Simulation summary

At the HSE06 hybrid DFT level, Si<sub>53</sub>B (space group F-43m) shows a total magnetic moment per atom of 0.0 Bohr magnetons per atom.
At the r²SCAN+U level, the (112) surface of SrNi2(AsO4)2 (space group I41cd) (remark: perhaps lowered by a distortion) shows a surface energy per unit area of 1.1 J/m^2.
According to r2SCAN meta-GGA, the (100) surface of α-Sr2VO4 (space group I4/mmm) (remark: on (100), C next to Sr, H to O) has a final-state energy for CH<sub>4</sub> dissociation onto adjacent sites (r2SCAN) of 0.22 eV.
At the r2SCAN meta-GGA level, Y11Rh4In9 (space group Cmmm) shows a crystal density of 6.91 g cm⁻³, an energy above the lowest-energy combination of other phases of -7 meV/atom, a cohesive energy per atom of 4.47 eV per atom and a density of states at the Fermi energy of 0.50 per eV per atom.
At the r2SCAN meta-GGA level, Ac3Mg2Au3In (space group Amm2) shows a volume per atom of 27 Å3/atom.
At the r2SCAN meta-GGA level, the (1 1 1) face of TaRuPd<sub>2</sub> (space group P4/mmm) shows a surface energy per unit area of 2.2 J/m^2.
At the r2SCAN meta-GGA level, the (1 3 0) face of Zr<sub>3</sub>CAs (space group Cmcm) shows a surface energy per unit area of 1.6 J/m^2.
According to r²SCAN, against HSE06's band edges, a Li interstitial (Li<sub>i</sub>) in magnesium dimolybdate (space group P2<sub>1</sub>/c) has a defect donor level below the conduction band edge of 1.43 eV and a deepest defect level measured from the nearest band edge of 1.43 eV.
According to TASK, ordered CuGa<sub>0.5</sub>Al<sub>0.5</sub>SeS (space group C2) has an excess of the minimum direct energy gap over E<sub>g</sub> (DFT, TASK functional) of 0.00 eV.
At the r2SCAN meta-GGA level, the (2 1 0) face of Mn<sub>2</sub>Ga<sub>3</sub> (space group P4/m) shows a surface energy per unit area of 1.1 J/m^2.
At the the study of adsorption in the RPA (on RPBE's orbitals and r²SCAN+rVV10's structures) level, the (011) surface of ZrAsS (space group Immm) (sites: 1) shows an E<sub>ads</sub>(H) from the RPA of 0.49 eV.
According to r²SCAN+rVV10, rock-salt scandium arsenide has a crystal density of 4.90 g cm⁻³, a cohesive energy per atom of 5.25 eV per atom and a density of states at the Fermi energy of 0.109 per eV per atom. In the lab, it shows a cohesive energy of 227 kcal/mol, or 4.92 eV per atom (six-coordinate structure).
At the r²SCAN+D4 level, AgHg2F3 (space group C2/m) shows a crystal density of 9.34 g cm⁻³ and an energy above the lowest-energy combination of other phases of 49 meV/atom.
According to r2SCAN meta-GGA, FeCoSn2 (space group P2/m) has a total magnetic moment per atom of 0.0 Bohr magnetons per atom.
According to r2SCAN meta-GGA, CaPdO<sub>2</sub> (space group C2/m) has an enthalpy of formation of -1.9 eV per atom.
At the r2SCAN meta-GGA level, a neutral Ag vacancy in Na2AgSb (space group Cmcm) shows a net moment change per monovacancy (ΔM<sub>vac</sub>) of 0.97 μB.
At the r2SCAN meta-GGA level, the (2 1 0) face of Ca<sub>6</sub>ZrO<sub>8</sub> (space group Fm-3m) shows a surface energy per unit area of 1.3 J/m^2.
At the r²SCAN+rVV10 level, the (2 1 0) face of InSb<sub>2</sub>Se (space group P4/mmm) shows a surface energy per unit area of 0.4 J/m^2.
At the r2SCAN meta-GGA level, La2Mn2Ge2N (space group C2/m) shows a total magnetic moment per atom of 0.0 Bohr magnetons per atom.
According to HSE06 hybrid DFT, LaSbO (space group C2/m) has a theoretical energy band gap of 0.0 eV.
According to r2SCAN meta-GGA, β-silver molybdate has a volume per atom of 14 Å3/atom. In the lab, it shows a volume of 14.45 Å³/atom (298 K, diffraction).
At the r2SCAN meta-GGA level, HfAgGa (space group P-6m2) shows an enthalpy of formation of -0.3 eV per atom.
According to r2SCAN meta-GGA, the (1 1 1) face of AuCu3-type ScIn<sub>3</sub> (space group Pm-3m) (remark: on (111), next to Sc) has a dissociation barrier of adsorbed H<sub>2</sub> (r2SCAN) of 0.84 eV, a dissociative adsorption barrier of gas-phase H<sub>2</sub> (r2SCAN) of 0.558 eV and a transition-state energy E<sub>TS</sub> for dissociative adsorption of H<sub>2</sub> (r²SCAN) of 0.56 eV.
According to r²SCAN+rVV10, Ti3Tc2Zn (space group P4/mmm) has a shear modulus G of 71 GPa and a Young's modulus of 187 GPa.